BKS (force field) gives monoclinic SiO₂ (C2/c) (under uniaxial strain of -0.8% in the [001] direction) (remark: doubtful: it relaxed to a cell whose proportions differ from the given one's by over 8%) a volume per atom of 13.1 Å³/atom. Experimentally, unstrained SiO2 (C2/c) has a volume of 17.22 Å³/atom (diffraction). r2SCAN predicts that BaSnS2 (P21/c) (+2% uniaxial strain along [010]) has a conduction-band effective mass of 0.58 m0.